{"formula": "orthorhombic Al4 N3 P1", "sg": "Pmm2", "xc": "PBEsol", "DOS near E_F (about ±0.2 eV) [states/eV per atom]": 0.095, "polycrystalline shear modulus in the Voigt-Reuss-Hill approximation [GPa]": 79.95, "Hill Young's modulus E_H [GPa]": 204.3, "isotropic Poisson ratio (VRH)": 0.277, "estimated Vickers hardness (empirical correlation) [GPa]": 12.07, "longitudinal wave velocity of the polycrystalline aggregate [km/s]": 9.242}
{"formula": "Ag2SiSeTe2", "sg": "Cmc21", "xc": "r2SCAN", "average electron effective mass [m0]": 0.13}
{"formula": "L12 AuAg3", "sg": "Pm-3m", "xc": "OFR2", "formation enthalpy [eV per atom]": -0.05}
{"formula": "orthorhombic Al2 Lu1 N3", "sg": "Imm2", "xc": "PBEsol", "average electron effective mass [m0]": 0.46}
{"formula": "tetragonal Au2 Zr1", "sg": "I4/mmm", "case": "in the NbAu2 lattice", "xc": "HSE06", "frequency of the lowest Γ-point optical mode (negative values denote imaginary frequencies) [cm⁻¹]": 89.16}
{"formula": "cubic La3 O1 Zr1", "sg": "Pm-3m", "xc": "AM05", "remark": "without LO-TO splitting", "highest Γ-point phonon frequency [cm⁻¹]": 318}
{"formula": "orthorhombic Au1 B2 Ti2", "sg": "Cmmm", "xc": "PET-OMAD-S (machine-learned potential)", "K_0 [GPa]": 187}
{"formula": "T′-phase La2CuO4", "case": "-0.75% isotropic strain within the (100) plane", "xc": "HISS", "DOS near E_F (about ±0.2 eV) [states/eV per atom]": 0.082, "total energy per atom referenced to zero strain [meV/atom]": 1.128, "average in-plane stress (σ_xx + σ_yy)/2 (tensile > 0) [GPa]": -1.708}
{"formula": "trigonal Al3 Co1 Ir2", "sg": "P-3m1", "xc": "r2SCAN", "formation enthalpy [eV per atom]": -0.87}
{"formula": "cubic Ag1 Pd4 Sr1", "sg": "F-43m", "xc": "HSE06", "formation enthalpy [eV per atom]": -0.42}
{"formula": "orthorhombic Hf1 O4 Sn1", "sg": "Cmmm", "case": "-1.5% isotropic strain within the (100) plane", "xc": "BEEF-vdW", "cell volume per atom [Å³ per atom]": 12.5}
{"formula": "tetragonal Ag1 Ba2", "sg": "I4/mcm", "case": "in the Ca2Ag lattice", "xc": "r2SCAN+SOC", "DOS near E_F (about ±0.2 eV) [states/eV per atom]": 0.891}
{"formula": "InAl2NAs2", "sg": "Cm", "xc": "HSE06", "remark": "doubtful: it includes the strain energy of another functional's geometry", "formation enthalpy [eV per atom]": -0.49}
{"formula": "TiV2Ga3", "sg": "Cmmm", "xc": "PBEsol", "elastic-constant Debye temperature T_D [K]": 457.4}
{"formula": "orthorhombic Ir1 Ta1", "sg": "Pnma", "xc": "PBEsol", "frequency of the lowest Γ-point optical mode (negative values denote imaginary frequencies) [cm⁻¹]": 80.65, "λ": 0.380, "electron mean free path (EMFP) at 300 K [nm]": 4.449}
{"formula": "In3Al2Sb2As3", "sg": "R3m", "xc": "PBE0-1/3", "computed direct gap E_g,dir [eV]": 1.226}
{"formula": "orthorhombic C1 N3 Ta4", "sg": "Cmm2", "xc": "SCAN+rVV10", "remark": "doubtful: it includes the strain energy of another functional's geometry", "formation enthalpy [eV per atom]": -1.09}
{"formula": "monoclinic O4 Ta1 Y1", "sg": "C2/m", "xc": "revPBE0", "computed direct gap E_g,dir [eV]": 6.848, "measured": "O4 Ta1 Y1 (C2/c): band gap = 5.0 eV (transmittance)"}
{"formula": "Ti2TaW5", "sg": "C2/m", "case": "+1.5% biaxial strain in the (001) plane", "xc": "AM05", "DOS near E_F (about ±0.2 eV) [states/eV per atom]": 0.915}
{"formula": "Zr4PdAu", "sg": "I422", "xc": "EAM (force field)", "elastic stiffness constant C11 [GPa]": 121.9, "elastic stiffness constant C12 [GPa]": 147.5, "elastic stiffness constant C13 [GPa]": 112.2, "elastic stiffness constant C33 [GPa]": 166.5, "elastic stiffness constant C44 [GPa]": 26.69}
{"formula": "MgTiPtZn", "sg": "F-43m", "xc": "PET-OMat-S (machine-learned potential)", "remark": "without LO-TO splitting", "highest Γ-point phonon frequency [cm⁻¹]": 286}
{"formula": "In2Al2PBi3", "sg": "P-4m2", "xc": "PET-OMAD-S (machine-learned potential)", "remark": "without LO-TO splitting", "highest Γ-point phonon frequency [cm⁻¹]": 303}
{"formula": "Cs2CaCd2Te4", "sg": "C2/m", "xc": "PBEsol", "hole effective mass (harmonic mean over directions) [m0]": 0.468, "polycrystalline shear modulus in the Voigt-Reuss-Hill approximation [GPa]": 12.26, "Hill Young's modulus E_H [GPa]": 30.65, "isotropic Poisson ratio (VRH)": 0.250, "longitudinal wave velocity of the polycrystalline aggregate [km/s]": 2.652}
{"formula": "tetragonal Na2 P1 Rb1 S4", "sg": "I-42m", "xc": "SOGGA", "remark": "without LO-TO splitting", "highest Γ-point phonon frequency [cm⁻¹]": 537}